Computed values

| compound | symmetry | case | experimental value | functional | remark | result |
|---|---|---|---|---|---|---|
| skutterudite EuRu4Sb12 | - | - | - | r²SCAN0 | - | local spin moment on Eu 6.99 μ_B |
| rock-salt NiO | - | - | ordered moment 1.77 μB (for Ni) | PBE | - | local spin moment on Ni 1.37 μ_B |
| TiBr2 | P-3m1 | - | - | r²SCAN0 | - | local spin moment on Ti 1.64 μ_B |
| Si | - | at the r²SCAN equilibrium geometry | band gap 1.1 eV (diamond structure, 0 K) | DD-RSH-CAM | - | calculated VBM–CBM gap 1.08 eV |
| hexagonal LaBr3 | P63/m | on the r2SCAN+rVV10 structure | band gap 5.9 eV | DD-r²SCANH with spin-orbit coupling | - | calculated smallest valence-to-conduction band separation at the same k-point 5.37 eV |
| pyrite-type SiAs2 | - | - | SiAs2 (Pbam): formation enthalpy -11.1 kJ/mol (298 K, direct synthesis drop calorimetry) | r²SCAN+D4 | - | formation energy 0.00 eV atom⁻¹ |
| Ta4AlC3 | P6_3/mmc | - | - | revPBE+D3 | - | formation energy -0.57 eV atom⁻¹ |
| Zn2GeO4 | R-3 | - | a = 14.22, c = 9.48 Å | LAK | - | a-axis lattice constant 14.383 angstrom; c-axis lattice parameter 9.633 angstrom |
| huebnerite MnWO4 | - | - | formation enthalpy -315.52 kcal/mol, or -2.2804 eV/atom (298 K, derived using literature thermochemical data, hydrogen reduction equilibrium) | PBEsol | - | formation energy -1.98 eV atom⁻¹ |
| TiCl4 | P21/c | - | - | vdW-DF3-opt2 | - | calculated VBM–CBM gap 3.19 eV |
| sulvanite Cu3VS4 | P-43m | - | band gap 1.3 eV (infrared absorption edge) | revPBE | - | calculated VBM–CBM gap 1.01 eV |
| calomel (HgCl) | - | - | formation enthalpy -265.22 kJ/mol for Hg2Cl2 (298 K) | HSE06 | - | formation energy -0.67 eV atom⁻¹ |
| alamosite (PbSiO3) | - | - | a = 11.195, b = 7.037 Å (single crystal, single-crystal X-ray diffraction, on the paper's own axes) | revTPSS | - | a-axis lattice constant 11.259 angstrom; lattice parameter b 7.066 angstrom; c-axis lattice parameter 13.044 angstrom; β angle 119.64 ° |
| Cu2NiSn | Fm-3m | - | Cu2NiSn (alloy, Fm-3m): formation enthalpy -56.39 kJ/mol (298 K, tin solution drop calorimetry) | r²SCAN | - | formation energy 0.08 eV atom⁻¹ |
| Lu5Si3 | P6_3/mcm | - | - | vdW-DF2 | - | formation energy -0.53 eV atom⁻¹ |
| BaNd2Ti3O10 | P2_1/m | - | BaNd2Ti3O10 (phase not stated): static permittivity 60 (ceramic, at 4.2 GHz) | HSE06+D3 | it relaxed far from the starting structure | low-frequency dielectric constant 46.1 |